Simulation summary

According to LDA, germanium disulfide (GeS2) [#122] (+1.5% biaxial strain in the (001) plane) (remark: doubtful: it relaxed to a cell whose proportions differ from the given one's by over 8%) has a strain-induced change in total energy of 0.448 meV atom⁻¹ and a mean biaxial stress (tension positive) of 0.201 GPa.

At the HSE03 level, Mn2C [#140] (remark: doubtful: it relaxed to a cell whose proportions differ from the given one's by over 8%) shows a magnetic moment per atom of 2.27 Bohr magnetons per atom.

According to rVV10, SnPbGe2Te6 [#149] (+1% biaxial strain in the (0001) plane) has a calculated bandgap of 0.00 eV.

At the HSE06 level, In5Al2Sb7 [#160] shows a CBM effective mass of 0.04 m0.

According to PBEsol, TaZr2TiN4 [Pmm2] has a lowest optical phonon frequency at Γ (imaginary shown as negative) of 155.9 cm⁻¹, a λ of 0.437 and a conduction-electron mean free path at room temperature of 6.466 nm.

According to HSE06, BaTiAs2 [#194] (+1.2% biaxial strain in the (0001) plane) has a N(E) within ~0.2 eV of E_F of 0.168 states/eV per atom, a strain-induced change in total energy of 2.491 meV atom⁻¹ and a mean biaxial stress (tension positive) of 1.254 GPa.

According to r2SCAN+rVV10, galena (PbS) [Fm-3m] has a length of lattice vector a of 5.941 angstrom, a crystal density of 7.577 g/cm3, a mean nearest-neighbour distance of 2.971 angstrom, a minimum first-shell distance around S of 2.971 angstrom and a largest S–ligand distance in the first coordination shell of 2.971 angstrom. Experimentally, it has a = 5.92 Å (galena) and a density of 7500 kg/m³, or 7.5 g/cm³ (cubic, 299 K).

According to LDA, Ta3V2 [#69] has a V/N of 15.4 Å^3/atom.

At the PBEsol level, magnesium cyanamide (MgCN2) [#194] shows a V/N of 10.9 Å^3/atom.

At the HSE06 level, LaZrCo2Si2 [#164] shows a lowest optical phonon frequency at Γ (imaginary shown as negative) of 90.21 cm⁻¹.

At the HISS level, CaCd2ZnS4 [R3m] (on the lattice of CaCd2ZnSe4) shows a calculated bandgap of 2.62 eV.

According to LDA, Hf2CN4 [#164] (-1% uniaxial strain along [0001]) has a V/N of 11.8 Å^3/atom.

According to r2SCANh, cinnabar-type cadmium telluride has a calculated minimum direct band gap of 1.230 eV. Experiment gives CdTe (cubic, F-43m) a band gap of 1.44 eV (direct).

According to PET-OMAD-S (machine-learned potential), Ca2GeSe3 [#164] has a shear modulus (VRH average) of 33.42 GPa, a Young's modulus E in the Hill approximation of 82.59 GPa, a second-order elastic constant C11 of 92.11 GPa, a second-order elastic constant C12 of 24.88 GPa, a second-order elastic constant C13 of 37.00 GPa and a second-order elastic constant C33 of 87.07 GPa.

According to SOGGA, Pd7Sb [#225] has a ΔH_f of -0.26 eV per atom.

According to r²SCAN, ordered Sr0.25Ca0.75S [#65] (remark: doubtful) has a CBM effective mass of 0.42 m0.

According to HSE12s, Sn2PbSi [P-6m2] has a calculated bandgap of 0.00 eV.

According to r²SCAN, Pt3In2Cu [#164] has a N(E) within ~0.2 eV of E_F of 0.374 states/eV per atom, a Drude plasma energy ħω_p averaged over directions of 5.632 eV, an in-plane Drude plasma frequency of 5.443 eV, a Drude ħω_p (c-axis component) of 5.993 eV, a directionally averaged resistivity–mean free path product of 12.68 10⁻¹⁶ Ω m² and a basal-plane ρλ of 12.52 10⁻¹⁶ Ω m².

At the r²SCAN level, strontium indate (SrIn2O4) [#5] shows a crystal density of 5.884 g/cm3, a mean nearest-neighbour distance of 2.148 angstrom, a length of lattice vector a of 9.975 angstrom, a unit-cell edge length b of 5.608 angstrom, a cell length c of 7.702 angstrom and a β (conventional cell) of 92.77 degrees.

According to HSE06, SrNiZn2 [#160] (remark: without LO-TO splitting) has a highest phonon wavenumber at q = 0 (without LO–TO splitting) of 218 cm⁻¹.

At the HSE06+D3(BJ) level, PdPtSn2S8 [P-1] (+3.6% biaxial strain in the (100) plane, other dimensions held) (remark: without LO-TO splitting) shows a highest phonon wavenumber at q = 0 (without LO–TO splitting) of 344 cm⁻¹.

At the PBEsol level, ordered Mg0.25Cd0.5Hg0.25Te [#10] shows a crystal density of 7.415 g/cm3, a mean nearest-neighbour distance of 2.957 angstrom, a length of lattice vector a of 7.362 angstrom, a unit-cell edge length b of 4.212 angstrom, a cell length c of 7.366 angstrom and a β (conventional cell) of 109.7 degrees.

At the PBEsol level, Al2B4AsP3Sb2 [#8] shows a ΔH_f of 0.02 eV per atom.

At the MACE-MPA-0 (machine-learned potential) level, hcp rubidium shows a V/N of 94.7 Å^3/atom. When Rb (Im-3m) is measured, the volume is 88.70 Å³/atom (90 K, diffraction).